Simulation summary

| formula | space group | system | functional | remark | result | experiment |
|---|---|---|---|---|---|---|
| Tl2SnSe3 | P-1 | on the lattice of K2SnSe3 | DFT-PBEsol | doubtful | hole effective mass m_h* harmonically averaged over directions 0.474 m0 | - |
| MoWTa₂C₄ | Amm2 | (010)-plane biaxial strain: +1.5% | DFT-r2SCAN | - | volume per atom 11.2 Å³/atom | - |
| GaIn₅N₃As₃ | Cm | - | PET-MAD-S 1.6 (machine-learned potential) | - | bulk modulus B 87 GPa | - |
| ordered Au₂Ge₁.₅Si₁.₅ | P-6m2 | in the Pt₄Ge₃Si₃ lattice | DFT (LDA) | - | N(E) within ~0.2 eV of E_F 0.370 states/eV per atom | - |
| I | Fmmm | 2 GPa | PBE+D3(BJ) | - | crystal density 5.798 g/cm^3; average nearest-neighbour interatomic distance 3.150 Å; mean distance between the iodine site and the 3 closest atoms 3.150 Å | I (Cmce) at ambient pressure: density = 4.95 g/cm³ (298 K, X-ray density) |
| Cd₄CaSrP₄ | C2/m | - | PET-OMAD-S (machine-learned potential) | without LO-TO splitting | highest phonon wavenumber at q = 0 (without LO–TO splitting) 289 cm^-1 | - |
| ordered Ga₀.₇₅Al₀.₂₅P | Cm | (001)-plane biaxial strain: +3% | DFT-PBE | - | volume per atom 21.7 Å³/atom | - |
| CoFe₆ | C2/m | uniaxial [001] strain of -1.5%, laterally clamped | PET-OMat-S (machine-learned potential) | - | strain energy 2.267 meV atom⁻¹; σ (uniaxial, tension positive) -4.364 GPa | - |
| HfGeSi₄N₈ | Pm | - | GFN1-xTB (tight binding) | - | G_H 41.16 GPa; VRH Young's modulus 111.3 GPa; Poisson's ratio (Voigt–Reuss–Hill average) 0.351; polycrystalline longitudinal elastic wave velocity v_l 6.230 km/s; transverse sound velocity v_t of the polycrystalline aggregate 2.981 km/s | - |
| ZnK₄P₂ | R-3m | - | MACE-MPA-0 (machine-learned potential) | - | volume per atom 34.2 Å³/atom | volume = 34.53 Å³/atom (diffraction) |
| ZrAl₂O₅ | Cmcm | sheared by +3.38% between the [100] and [001] axes | PBE0@PBE | - | calculated energy gap 7.51 eV | - |
| Al2TeSe | - | sheet, on the lattice of Ga2TeSe | DFT (LDA) | doubtful | E_vac − E_CBM 3.90 eV | - |